Calculated properties

1. N1 Ti1 Zr2 in Immm: r²SCAN+SOC volume 17 Å^3/atom
2. Mg3CdHf4Pt6 in Pm: PBEsol (remark: doubtful: it relaxed to a cell whose proportions differ from the given one's by over 8%) volume 18 Å^3/atom
3. C1 Mo2 in Pnnm: r2SCAN volume 12 Å^3/atom
4. As1 Ba4 Br5 in Immm: r2SCAN volume 41 Å^3/atom
5. VGe2 in P6222: PBEsol volume 14 Å^3/atom
6. Cr2 O6 Re1 in P4$_{2}$/mnm: SevenNet-0 (machine-learned potential) volume 11 Å^3/atom [observed: volume = 10.22 Å³/atom (diffraction)]
7. SnCl2 in C2/m: r²SCAN+rVV10 volume 27 Å^3/atom [observed: SnCl2 (Pnma): volume = 26.49 Å³/atom (diffraction)]
8. CoRe2O8 in P-3m1: rev-vdW-DF2 volume 16 Å^3/atom
9. Mo2 S6 Ti1 in Cm: r²SCAN+rVV10 volume 18 Å^3/atom
10. hexagonal NbSi$_{2}$: SevenNet-0 (machine-learned potential) volume 15 Å^3/atom [observed: volume = 14.60 Å³/atom (diffraction)]
11. Zr3N in R-3c: r²SCAN+D3(BJ)-ATM volume 18 Å^3/atom
12. half-Heusler MnPtSn in F-43m: HSE12s volume 21 Å^3/atom [observed: volume = 20.48 Å³/atom (diffraction)]
13. Co5 Pd1 in P-3m1: PBEsol volume 11 Å^3/atom
14. S3 Se5 Sn8 in P1: r²SCAN+rVV10 volume 26 Å^3/atom
15. In3GaB4As6Sb2 in P1: r2SCAN volume 21 Å^3/atom
16. Cd1 Pd3 in Pm-3m: PBEsol volume 15 Å^3/atom
17. Ag1 Au3 In4 Nb4 in Imm2: PBEsol volume 18 Å^3/atom
18. Al1 Ta2 W1 in P4/mmm: PBEsol volume 17 Å^3/atom
19. Au3 In2 Sb2 in P-1: SevenNet-l3i5 (machine-learned potential) volume 25 Å^3/atom
20. Sr2CaCu3O6 in C2/m: GAM volume 14 Å^3/atom
21. Ruddlesden-Popper Sr$_{2}$TiO$_{4}$ in I4/mmm: HSE06 volume 14 Å^3/atom [observed: volume = 13.58 Å³/atom (diffraction)]
22. Hf1 Si3 Ti2 in C2: PBEsol volume 15 Å^3/atom
23. Al3 Pt1 Ta1 Ti1 in P6$_{3}$mc: r2SCAN volume 15 Å^3/atom
24. Ag1 Pd1 Zr1 in I4mm: PBEsol volume 17 Å^3/atom